Calculated properties

CaCo2BP in I4mm
functional: optB86b-vdW
E$_{form}$: -0.67 eV/atom

SrO$_2$ in Immm, no. 71, 2.5 GPa
functional: optB88-vdW
cell volume per atom: 15.0 Å³/atom
experiment: SrO2 (I4/mmm) at ambient pressure: volume = 13.76 Å³/atom (diffraction)

InBrI$_2$ in Cm, no. 8
functional: PET-OMAD-S+D3(BJ) (machine-learned potential)
E$_{form}$: -0.84 eV/atom

IrAl$_3$ in P2/c, no. 13
functional: HSE06
theoretical band gap: 0.00 eV

ilmenite-type CaSnO$_3$, -2% isotropic strain within the (0001) plane
functional: r2SCAN
length of lattice vector a: 5.392 Å
c: 15.58 Å
density: 5.251 g/cm³
mean nearest-neighbour distance: 2.083 Å
minimum distance from O to its nearest neighbors: 2.038 Å
maximum distance from O to its first-shell neighbors: 2.448 Å
experiment: unstrained CaSnO3 (R-3): a = 5.487, c = 15.287 Å (diffraction); unstrained CaSnO3 (perovskite type, Pnma): density = 5.572 g/cm³ (X-ray cell volume)

In$_2$SbBi in P$\bar{4}$m2, no. 115
functional: PBEsol
cell volume per atom: 36.3 Å³/atom

LaYV$_2$O$_8$ in I$\bar{4}$m2, no. 119, 9 GPa
functional: MACE-MPA-0 (machine-learned potential)
cell volume per atom: 13.8 Å³/atom

YScInN3 in I4mm, +1.6% biaxial strain in the (001) plane, other dimensions held
functional: HSE06
theoretical minimum direct band gap: 1.801 eV